Calculations on TiBr$_{2}$ (space group No. 164) with r2SCAN+rVV10 yield an a-axis length of 3.786 Å and a cell parameter along the c axis of 6.273 Å. When it is measured, a = 3.629, c = 6.492 Å (CdI2 type). Calculations on skutterudite LaRu$_{4}$P$_{12}$ with B3LYP yield an a-axis length of 8.165 Å. When it is measured, a = 8.06 Å (powder). With revPBE+D3, we obtain for MnI2 (space group P-3m1) (remark: D3 may have made this false) a spin moment per Mn atom of 4.38 μB. Measurements on MnI2 (P-3m1) find an ordered moment of 4.6 μB (hexagonal, for Mn, neutron diffraction). With LDA, we obtain for rock-salt CaS (space group Fm-3m) a highest zone-centre mode frequency (LO/TO splitting included) of 353 cm⁻¹ and a long-wavelength LO phonon frequency ω$_{LO}$ of 353 cm⁻¹. As measured, it has a zone-centre LO phonon of 342 cm⁻¹. With BEEF-vdW, we obtain for alpha-B$_{6}$O a rigidity modulus μ of the isotropic aggregate of 209 GPa, an aggregate Young's modulus of 480 GPa, an isotropic Poisson's ratio of 0.147, an elastic modulus C$_{11}$ of 583 GPa, an elastic modulus C$_{12}$ of 118 GPa and an elastic modulus C$_{13}$ of 49.3 GPa. When B6O (R-3m) is measured, the shear modulus is 206 GPa (polycrystal) and the Young's modulus is 459 GPa (ceramic, 298 K, with <1% B2O3, extrapolated to zero porosity). With optB88-vdW, we obtain for Gd$_{5}$Si$_{3}$ (space group No. 193) a spin moment per Gd atom of 7.10 μB. With r2SCAN+D4, we obtain for Li$_{2}$PbGeS$_{4}$ (space group No. 121) a V/N of 20.6 A^3/atom. Calculations on AlBr$_{3}$ (space group No. 14) with r2SCAN-L yield a theoretical smallest valence-to-conduction band separation at the same k-point of 4.41 eV. Calculations on Rb$_{2}$CuCl$_{4}$ (space group No. 64) with r2SCAN+D3 yield a ΔH$_{f}$ of -1.68 eV atom⁻¹. Calculations on V$_{5}$Si$_{3}$ (space group No. 140) with optB86b-vdW yield an a-axis length of 9.361 Å and a cell parameter along the c axis of 4.705 Å. When V5Si3 (I4/mcm) is measured, a = 9.428, c = 4.755 Å (tetragonal). Calculations on OsGe2 (space group C2/m) with B3LYP yield a ΔH$_{f}$ of -0.02 eV atom⁻¹. Calculations on orthorhombic PtSi (space group Pnma) with PET-OMATPES (a learned potential that was trained on r2SCAN), at its own relaxed structure and not DFT's yield a V/N of 15.1 A^3/atom. In experiments on it, the volume is 14.95 Å³/atom (diffraction).